Calculated properties

Within DFT-LDA, TiSiO4 (Cmmm) (-1.5% biaxial strain in the (001) plane) is found to have a lowest Γ-point phonon frequency excluding acoustic modes (imaginary reported as negative) of 140.7 cm⁻¹. Measurements on unstrained CuInS2 (I-42d) find a volume of 21.20 Å³/atom (diffraction). CuAu-ordered copper indium sulfide (P-4m2, No. 115) (uniaxial strain ∥ [100]: +2%) was studied in PET-OMAD-S (machine-learned potential), where its cell volume per atom equals 20.9 A^3/atom. tetragonal FePd3Cu3Al (P-4m2, No. 115) was studied in PET-OMat-S (machine-learned potential) (remark: without LO-TO splitting), where its maximum zone-center phonon frequency (no LO-TO splitting) equals 280 cm⁻¹. rhombohedral TiGaCl6 (R3, No. 146) was studied in rVV10 (remark: without LO-TO splitting), where its maximum zone-center phonon frequency (no LO-TO splitting) equals 323 cm⁻¹. body-centered cubic elemental silver was studied in DFT (PBEsol), where its DOS within ~0.2 eV of E_F equals 0.291 states/eV per atom and its average electron speed at the Fermi level equals 13.56 10⁵ m/s. orthorhombic PZT 50/50 (Pmm2, No. 25) was studied in PW91, where its computed lowest direct bandgap equals 2.349 eV. orthorhombic VRe3 (Cmmm, No. 65) was studied in DFT (PBE), where its E_form equals 0.01 eV/atom. Cd2SeTe (P4/nmm) (started as Pmn21) was studied in MACE-MPA-0 (machine-learned potential) (remark: doubtful: it includes the strain energy of another functional's geometry), where its E_form equals -0.38 eV/atom. tetragonal Ba2ZrTiO6 (P4/mmm, No. 123) was studied in DFT (PBEsol), where its cell volume per atom equals 13.5 A^3/atom. Within DFT (PBE), orthorhombic PbHg4S5 (Imm2, No. 44) is found to have a hole eff. mass (directional harmonic avg.) of 1.675 m0. orthorhombic Pd3NiSi8 (Cmmm, No. 65) (lattice fixed to that of Co3NiSi8) was studied in DFT (r2SCAN), where its computed band-gap energy equals 0.00 eV. Within DFT-LDA, TaPbSe2 (P-6m2) is found to have a DOS within ~0.2 eV of E_F of 0.402 states/eV per atom and an average electron speed at the Fermi level of 5.149 10⁵ m/s.